Compound & Symmetry & Case & Method & Remark & Result & experimental value \\
\hline
AlLa3O & Cmcm & - & r²SCAN+rVV10 & - & field gradient's asymmetry (Al) 0.47; field gradient Vzz (O) -0.45 ×10²¹ V/m²; field gradient's asymmetry (O) 0.35 & - \\
V2PTe2 & R-3m & - & r²SCAN + SOC & - & magnetic anisotropy constant 0.58 MJ/m³; magnetic anisotropy energy 0.19 meV per magnetic atom & - \\
IrMn3Te8 & R-3m & - & r²SCAN + SOC & - & magnetic anisotropy constant 1.19 MJ/m³; magnetic anisotropy energy 0.79 meV per magnetic atom; magnetic anisotropy field 9.4 T; magnetic hardness parameter 3.84; bound on the energy product 20 kJ/m³ & - \\
Mg4Sb2O9 & P-3c1 & W on Sb's site, in the growth that favours it most & r²SCAN with HSE06 band edges & further charges may be stable & formation energy with Fermi level in mid gap -0.53 eV & - \\
amorphous Fe75B20Zr5 & - & - & DFT-r2SCAN & a learned potential made the glass; the density missed its lab check & Young's modulus 167.316 GPa; mean coordination by solid-angle shells 12.175; mean bond length by solid-angle shells 2.502 Å & - \\
Sr6Ge2N & P21/c & - & DFT-r2SCAN & - & calculated band gap 0.8 eV & - \\
Ga2Ir2Ba & Fddd & - & DFT-r2SCAN & - & quadrupole coupling size (Ir) 614 MHz; highest NQR line (Ir) 307 MHz & - \\
amorphous Sc0.7Sn0.3O1.65 on Si & - & - & DFT-r2SCAN & a learned potential made the glass; this method failed its lab check & insulator density 4.600 g/cm³; insulator's optical permittivity 4.070 & - \\
La2AlGe & Amm2 & - & DFT-r2SCAN & - & resistivity times mean free path along worst axis 68.6 ×10⁻¹⁶ Ω m² & - \\
Li8N2Te & I41md & point defect N_i, at the chemical potential limit most favorable to the defect & r²SCAN with HSE06 band edges & - & formation energy with Fermi level at valence band top (charge +1) 0.46 eV & - \\
molybdenum phosphide & P-6m2 & dilute solid solution of indium & DFT-r2SCAN & it replaces P & strongest binding with a neighbouring vacancy 1.43 eV & - \\
AlNiLi2O4 & P2/m & - & r²SCAN+U & - & energy above hull 0.0 meV/atom & - \\
strontium peroxide & I4/mmm & n-type conduction & HSE06 + SOC & - & Seebeck coefficient at 900 K (doping 1e+18 per cm³) -590 μV/K; Seebeck coefficient at 900 K (doping 1e+19 per cm³) -393 μV/K; Seebeck coefficient at 900 K (doping 1e+20 per cm³) -204 μV/K; Seebeck coefficient at 900 K (doping 1e+21 per cm³) -97 μV/K & - \\
Ba2As & Fm-3m & - & r²SCAN+rVV10 & - & volume 40 Å³/atom & Ba2As (I4/mmm): volume = 38.07 Å³/atom (diffraction) \\
ZrLaBa2O6 & C2/m & - & DFT-r2SCAN & - & spin wave stiffness 1700 meV Å²; exchange stiffness 4.0 pJ/m & - \\
AlCo3 & Cmcm & - & r²SCAN + SOC & - & magnetic anisotropy constant 0.21 MJ/m³; magnetic anisotropy energy 0.020 meV per magnetic atom; magnetic anisotropy field 0.42 T; magnetic hardness parameter 0.41; bound on the energy product 282 kJ/m³ & - \\
Pd8Fe2Cr & C2/m & - & r²SCAN + SOC & - & magnetic anisotropy constant 0.65 MJ/m³ & - \\
AlZr3C2 MAX phase & - & - & r²SCAN + SOC & The undoped crystal's own electrons and holes change the coefficient by 10 μV/K or more up to 10²¹ per cm³ at 300 K, up to 10²¹ at 600 K and up to 10²¹ at 900 K, and the second set's often at heavier doping and lower temperature too. Those values hang on the overlap, and on giving electrons and holes the same relaxation time. r2SCAN can close a real gap. HSE06 gives these bands no gap & undoped conductivity over relaxation time (c, 300 K) 55 ×10¹⁸ per Ω m s; undoped conductivity over relaxation time (c, 600 K) 61 ×10¹⁸ per Ω m s; undoped conductivity over relaxation time (c, 900 K) 67 ×10¹⁸ per Ω m s & - \\
Er/AlN (10-10) metal-semiconductor junction & - & - & DFT-r2SCAN & - & interface energy 0.29 J/m² & - \\
Ba3Te2Se & P-3m1 & hole carriers & HSE06 + SOC & - & highest power factor over relaxation time (with a coefficient of at least 100 microvolt per K, 300 K) 5.1 ×10¹⁰ W/(m K² s) & - \\
Al2Ir2Mn2TaHf & P-4m2 & - & DFT-r2SCAN & - & field gradient Vzz (Hf) -1.55 ×10²¹ V/m²; field gradient's asymmetry (Hf) 0.14; quadrupole coupling size (Hf) 127 MHz; highest NQR line (Hf) 27.1 MHz; field gradient's asymmetry (Ta) 0.69 & - \\
marcasite-type osmium diantimonide & - & at the r2SCAN geometry & r²SCAN+DMFT at 600 K with a fixed double counting, paramagnetic & - & calculated band gap 0.7 eV & band gap = 0.2 eV \\
α-quartz germanium dioxide & P3121 & H_i–F_O pair & DFT-HSE06 & - & binding energy (positive if they attract) (Fermi level at the host's own trapped hole's level) -0.39 eV; binding energy (positive if they attract) (Fermi level at mid-gap) -0.39 eV & - \\
titanium difluoride & Pc & - & DFT-HSE06 & - & sizes of the largest moments within atomic spheres (Ti) 0.93 μB & - \\